Calculated properties

crystal; symmetry; case; method; remark; result; observed
RuSn2; No. 140; biaxially strained by +2% in the (110) plane, cell otherwise fixed; HISS; -; calculated band gap 0.0 eV; -
Cs2LiNaS2; No. 12; -; DFT-PBEsol; -; electron effective mass 0.31 m_e; -
Ge2Nb3SiTi3; No. 189; -; DFT-PBEsol; -; ΔHf -0.7 eV atom⁻¹; -
Cs2K2ZnP2; R-3m; -; DFT-r2SCAN; -; calculated min. direct gap 1.563 eV; -
YNaSSe; Cmmm; -; DFT-HSE06; -; ΔHf -1.9 eV atom⁻¹; -
CrTaW2; No. 44; -; DFT (LDA); -; ΔHf 0.0 eV atom⁻¹; -
WCu5; R32; -; DFT-HSE06; doubtful: it includes the strain energy of another functional's geometry; ΔHf 0.5 eV atom⁻¹; -
Cl6Li2Re; No. 148; -; r2SCAN+D3(BJ)+SOC; -; magnetization M 0.3 μB per atom; -
Pb2SSnTe2; No. 156; biaxially strained by +1.6% in the (0001) plane, cell otherwise fixed; DFT (LDA); without LO-TO splitting; highest phonon wavenumber at q = 0 (without LO–TO splitting) 173 cm-1; -
Ga2InSeTe2; No. 8; -; r2SCAN+rVV10; -; volume 31 Å³/atom; -
AlB2-type B2Mn; -; -; r2SCAN+rVV10; -; "electronic density of states near the Fermi level (within about 0.4 eV) 0.143 states/eV per atom; max. atomic spin moment ms 3.034 Bohr magnetons"; ordered moment = 2.6 μB (powder, for Mn, neutron diffraction)
Fe2O6Sr; No. 162; -; DFT-PBEsol; not the ground state; Debye temperature (elastic) 472.6 K; -